First-principles data

Crystal; Space group; Case; Functional; Remark; Result; lab value
CoCO3; R-3c; -; DFT (PBEsol); -; cell volume per atom 9 A^3/atom; volume = 9.37 Å³/atom (diffraction)
rhombohedral LiAuTa2O6; R3; on the lattice of LiAgTa2O6; WC; -; hole eff. mass (directional harmonic avg.) 1.420 m0; -
WZ indium phosphide; -; -; BLYP+D3; -; incompressibility 53 GPa; InP (F-43m): bulk modulus = 71 GPa (from measured elastic constants)
Sr2AlVO6; P4/mmm; -; PET-OMat-S (machine-learned potential); without LO-TO splitting; maximum zone-center phonon frequency (no LO-TO splitting) 683 cm-1; -
WReO6; P4/mmm; at 4 GPa; r2SCAN meta-GGA; -; density of states within about 0.2 eV of the Fermi energy 0.159 states/eV per atom; -
monoclinic Ti4TaW3C4; Cm; -; PET-MAD-S 1.6 (machine-learned potential); without LO-TO splitting; maximum zone-center phonon frequency (no LO-TO splitting) 733 cm-1; -
tetragonal ordered Sr0.5Ca0.5F2; P4/nmm; -; PET-MAD-S 1.6 (machine-learned potential); -; cell volume per atom 15 A^3/atom; -
cubic barium zirconate; -; +2.25% shear strain between [001] and [110]; optB88-vdW; -; "hole eff. mass (directional harmonic avg.) 1.234 m0; strain energy 2.115 meV atom⁻¹; shear component of the stress tensor 1.993 GPa"; -
orthorhombic In2SbCl; Pmn21; -2% uniaxial strain along [010]; DFT (PBEsol); -; "strain energy 1.438 meV atom⁻¹; axial stress under uniaxial loading (tensile positive) -0.805 GPa"; -
Rb2InCuCl6; Fm-3m; +1.2% biaxial strain in the (001) plane; DFT (PBEsol); doubtful: the gap is so narrow that the bands may be crossed or inverted; calculated energy band gap 0.1 eV; -
CoTe2; Pa-3; -; rev-vdW-DF2; -; "density ρ 8.418 g/cc; mean nearest-neighbor separation 2.587 Å; a-axis lattice constant 6.282 Å; shortest Co nearest-neighbor distance 2.587 Å"; "a = 6.318 Å (pyrite, synthesized under high pressure); CoTe2 (marcasite, Pnnm): density = 8 g/cm³ (from X-ray cell)"
orthorhombic lanthanum scandate; Pnma; +4.5% uniaxial strain along [100]; MACE-MPA-0 (machine-learned potential); -; cell volume per atom 14 A^3/atom; unstrained LaScO3 (Pnma): volume = 13.31 Å³/atom (diffraction)
orthorhombic ordered Sn0.3125Ge0.6875; Pmm2; +1.5% biaxial strain in the (010) plane; DFT (PBEsol); -; "a-axis lattice constant 4.271 Å; unit-cell parameter b 16.70 Å; unit-cell parameter c 6.043 Å; density ρ 5.365 g/cc; mean nearest-neighbor separation 2.531 Å; min. Sn–1NN distance 2.646 Å"; -
hexagonal La2O2S; P-3m1; +1.2% biaxial strain in the (11-20) plane; DFT (PBEsol); -; static relative permittivity 17; -
orthorhombic Fe2Ni; Cmcm; -; SevenNet-l3i5 (machine-learned potential); -; cell volume per atom 12 A^3/atom; -
monoclinic ScV5Ge5; C2/m; -; DFT (PBE); -; calculated k-mesh bandgap (can be wider than the actual bandgap, values under 0.1 eV given as 0) 0.00 eV; -
Ba2SrTi3O9; Cmmm; at 12 GPa; CHGNet 0.3.0 (machine-learned potential); -; cell volume per atom 12 A^3/atom; -
CuPt-ordered InGaSb2; R3m; -; DFT (PBE); -; structural energy difference relative to the P3m1 form -11.78 meV atom⁻¹; -
orthorhombic Mo2Pt3Pd; Pmm2; +2% biaxial strain in the (001) plane; EAM (force field); -; "strain energy 9.159 meV atom⁻¹; mean in-plane stress σ_∥ (positive = tensile) 4.554 GPa"; -
Nowotny–Juza lithium zinc phosphide; -; -; revPBE; -; "hole eff. mass (directional harmonic avg.) 0.222 m0; G_VRH 48.40 GPa; E_VRH 114.7 GPa; C11 120.5 GPa; C12 30.58 GPa"; -
trigonal ScGe2SbTe5; P3m1; +1.5% biaxial strain in the (0001) plane, other dimensions held; HSEsol; -; calculated energy band gap 0.7 eV; -
monoclinic Ni2InSb; P21; -; DFT (PBEsol); -; cell volume per atom 16 A^3/atom; -
tetragonal MnFeNi6; P4/mmm; +1.2% biaxial strain in the (110) plane; DFT (PBEsol); -; "a-axis lattice constant 3.507 Å; unit-cell parameter c 7.090 Å; density ρ 8.818 g/cc; mean nearest-neighbor separation 2.456 Å; min. Ni–1NN distance 2.456 Å; longest Ni–neighbour distance in the first coordination sphere 2.514 Å"; -
lacunar spinel Mo4AlS8; F-43m; at 4.5 GPa; DFT (PBEsol); -; density of states within about 0.4 eV of the Fermi energy 0.507 states/eV per atom; -
trigonal Pb2SnNb3O9; P-3m1; -0.8% biaxial strain in the (0001) plane; DFT (PBEsol); -; cell volume per atom 13 A^3/atom; -
Sr2ZrSnO6; Amm2; -; DFT (PBEsol); -; formation enthalpy -2.8 eV/atom; -
cubic ordered PbSe0.75S0.25; Pm-3m; -; MACE-MPA-0 (machine-learned potential); -; "G_VRH 22.32 GPa; E_VRH 57.49 GPa; C11 100.3 GPa; C12 17.70 GPa; C44 14.40 GPa; ν_VRH 0.288"; -
rocksalt tin monosulfide; Fm-3m; -; BLYP; -; formation enthalpy -0.5 eV/atom; SnS (Pnma): formation enthalpy = -100 kJ/mol (298 K)
trigonal YScN2; P-3m1; -; DFT (PBEsol); -; formation enthalpy -1.9 eV/atom; -
hexagonal ordered W0.5Mo0.5Se2; P-6m2; +3% biaxial strain in the (0001) plane; GFN1-xTB (tight binding); -; cell volume per atom 20 A^3/atom; -
hexagonal BeSiAs2; P-6m2; -; PET-OMAD-S (machine-learned potential); doubtful: it includes the strain energy of another functional's geometry; formation enthalpy 0.4 eV/atom; -
monoclinic Ge9Si2C5; Pm; -; DFT (PBEsol); -; "a-axis lattice constant 7.349 Å; unit-cell parameter b 3.041 Å; unit-cell parameter c 11.83 Å; density ρ 4.869 g/cc; mean nearest-neighbor separation 1.969 Å; β (conventional cell) 96.78 °"; -